Computed values

Crystal; Symmetry; Case; Method; Remark; Result; observed
cubic CdO (cadmium oxide); No. 225; -; PBEsol+U; -; volume 13.0 Å³ per atom; volume = 12.95 Å³/atom (diffraction)
TeMoO6; -; two-dimensional (2D) nanosheet, in the WMoO6 lattice; PET-MAD-S 1.6 (machine-learned potential); without LO-TO splitting; highest zone-center phonon frequency 1003 cm⁻¹; -
monoclinic LuYTa2O8; No. 5; -; DFT-PBE; -; lowest optical phonon at the zone centre (negative if imaginary) 99.47 cm⁻¹; -
monoclinic ordered Sn0.25Ge0.75O2; No. 12; -; optB86b-vdW+U; -; hole mass (harmonic mean over directions) 1.401 m_e; -
Sc3GaN4; R-3m; -2.4% biaxial strain in the (0001) plane; DFT-PBEsol; -; computed band gap 0.30 eV; -
orthorhombic Co4HfZrSi4; No. 65; biaxial ε∥ = +1.5%, (001) plane; PET-OMat-S (machine-learned potential); -; "energy relative to the unstrained cell 6.669 meV/atom; mean in-plane stress, positive in tension 5.170 GPa"; -
orthorhombic WNiSi; No. 38; -; DFT-PBE; -; formation energy -0.25 eV per atom; -
WMo2CrN4; P3m1; -; DFT-PBEsol; -; "lattice constant a 2.793 Å; lattice constant c 11.13 Å; density 10.68 g/cm³; mean distance to the nearest neighbour 2.101 Å; shortest distance from Cr to its first shell of neighbours 2.034 Å; longest distance from Cr to its first shell of neighbours 2.052 Å"; -
rhombohedral BaSc2ZrO6; No. 155; -; DFT-PBEsol; -; formation energy -3.28 eV per atom; -
TaTi2NbO8; Pmmm; -; DFT-PBEsol; doubtful; formation energy -2.93 eV per atom; -
NbAs; I41md; -; SevenNet-0 (machine-learned potential); -; lowest optical phonon at the zone centre (negative if imaginary) 107.4 cm⁻¹; -
LiInF2; P4/mmm; -; DFT-PBE; -; hole mass (harmonic mean over directions) 0.202 m_e; -
rhombohedral ordered Ge1.5Si1.5N4; No. 146; -; SevenNet-l3i5 (machine-learned potential); -; volume 10.7 Å³ per atom; -
rhombohedral Ag2TaNbO6; No. 146; -; SevenNet-l3i5 (machine-learned potential); -; lowest optical phonon at the zone centre (negative if imaginary) 51.00 cm⁻¹; -
hexagonal CdTe (cadmium telluride); No. 194; -; DFT-PBE; -; volume 35.1 Å³ per atom; CdTe (F-43m): volume = 34.01 Å³/atom (diffraction)
dyscrasite (Ag3Sb); No. 25; -; DFT-PBEsol; -; formation energy 0.07 eV per atom; formation enthalpy = -0.5199 kJ/mol (powder, EMF)
zinc-blende gallium arsenide; No. 216; biaxial ε∥ = -1.6%, (001) plane; GFN1-xTB (tight binding); without LO-TO splitting; highest zone-center phonon frequency 220 cm⁻¹; unstrained GaAs (F-43m): highest zone-centre phonon = 267.5 cm⁻¹ (zone-centre TO phonon)
SnIn; C2/m; -; DFT-PBEsol; -; "density 7.430 g/cm³; mean distance to the nearest neighbour 3.289 Å; lattice constant a 5.788 Å; lattice constant b 3.369 Å; lattice constant c 5.650 Å; β of the conventional cell 108.7 °"; -
monoclinic NiPS3 (nickel phosphorus trisulfide); No. 12; under uniaxial strain of +2.4% in the [010] direction; PBE+D3(BJ); not the ground state; "spin polarisation near the Fermi level -1.50 %; largest spin moment on one atom 1.192 μB; energy relative to the unstrained cell 3.924 meV/atom; uniaxial stress, positive in tension 2.979 GPa"; unstrained NiPS3 (monoclinic layered honeycomb, C2/m): ordered moment = 1.05 μB (for Ni, quoted from earlier experiment)
monoclinic LuScAl2O6; No. 14; -; DFT-PBEsol; -; lowest optical phonon at the zone centre (negative if imaginary) -113.5 cm⁻¹; -
monoclinic WRe2SnTe8; No. 6; external pressure of 4 GPa; PBE+D3(BJ); -; volume 23.5 Å³ per atom; -
orthorhombic In3GaP2As2; No. 38; external pressure of 1 GPa; DFT-PBEsol; doubtful: the gap is so narrow that the bands may be crossed or inverted; computed smallest direct gap 0.139 eV; -
monoclinic CdMnTe2; No. 8; under uniaxial strain of +1.5% in the [100] direction; DFT-PBEsol; -; "longest distance from Mn to its first shell of neighbours 2.704 Å; mean transverse strain -0.512 %"; -
tetragonal Nb3V2N5; No. 139; biaxial ε∥ = -1.5%, (001) plane; DFT-PBEsol; -; strain normal to the (001) plane 1.028 %; -